formula  symmetry  system  theory  driving force to decompose in water at pH 0 and 1.3 V [eV per atom]  share of its atoms other than O and H that dissolve or leave as gas at pH 0 and 1.3 V [%]  volume of the solids with oxygen that it turns into at pH 0 and 1.3 V, over its own
MnV2O7  C2  pH: 0  a Pourbaix diagram (r2SCAN+U, with tabulated energies of ions and oxides)  0.11  100  0.0